wurtzite BP, (101̄0)-oriented surface, 5.5-Å-thick slab / LDA / computed band gap 0.89 eV; vs expt.: bulk BP (F-43m): band gap 2.0 eV (298 K)
RuPt3 [Pm-3m] / GGA-PBEsol / computed band gap 0.00 eV
YNiSb [F-43m] / HSE (remark: doubtful: the run may have ended in a false, metastable or unconverged electronic or spin state) / computed band gap 0.43 eV
β-Ga₂O₃ [C2/m, No. 12], (100)-oriented surface, 17.9-Å-thick slab / GGA-PBE / computed band gap 2.28 eV; vs expt.: bulk Ga2O3 (β, C2/m): optical gap 4.7 eV (single crystal, (100) face, UV transmission)
CdLi₄P₂ [R3̄m, No. 166], (112̄0)-oriented surface, 6.6-Å-thick slab / BLYP / computed band gap 0.94 eV
CoH₆Sr₂ [Fm3̄m, No. 225] / LDA / computed band gap 0.00 eV
geikielite (MgO₃Ti) [R3̄, No. 148] / HSEsol / computed band gap 5.27 eV; vs expt.: band gap 3.7 eV (298 K)
B2 AlRu, (110)-oriented surface, 6.3-Å-thick slab / GGA-PBE / computed band gap 0.00 eV; vs expt.: bulk AlRu (Pm-3m): band gap 0 eV (metallic, no gap)
C₄HfNbTaV [R3m, No. 160] / GGA-PBE / computed band gap 0.00 eV
B₂NP [R3m, No. 160], (112̄0)-oriented surface, 8.7-Å-thick slab / HSEsol / computed band gap 1.12 eV
rock-salt TeYb, (001)-oriented surface, 6.2-Å-thick slab / r²SCAN+D4 (remark: 4f levels left out) / computed band gap 2.33 eV; vs expt.: bulk TeYb (Fm-3m): band gap 2.0 eV
wurtzite MgO [P6₃mc, No. 186], (101̄0)-oriented surface, 14.3-Å-thick slab / GGA-PBEsol / computed band gap 2.88 eV; vs expt.: bulk MgO (magnesia, Fm-3m): band gap 7.8 eV